First-principles data

orthorhombic Ru-Al compound RuAl₂ in #70, ε_[010] = -1.5%, uniaxial by GW (G0W0@HSE06) -> computed band gap 1.1 eV; vs experiment: unstrained RuAl2 (Fddd): band gap = 0.3 eV (polycrystal, 95% dense, Arrhenius fit of resistivity above 500 K)
vanadium aluminium carbide MAX phase in #194, -1.5% (10-10) biaxial strain, out-of-plane dimension fixed by HISS -> computed band gap 0.0 eV; vs experiment: unstrained V2AlC (MAX phase, P63/mmc): band gap = 0 eV (a metal, no gap)
monoclinic CaCl₃PZn₂ in #6, lattice fixed to that of CaZn₂PBr₃ by evGW0@r²SCAN -> computed band gap 4.0 eV
trigonal GaHPRb in #156 by HSE06 hybrid DFT -> computed band gap 2.6 eV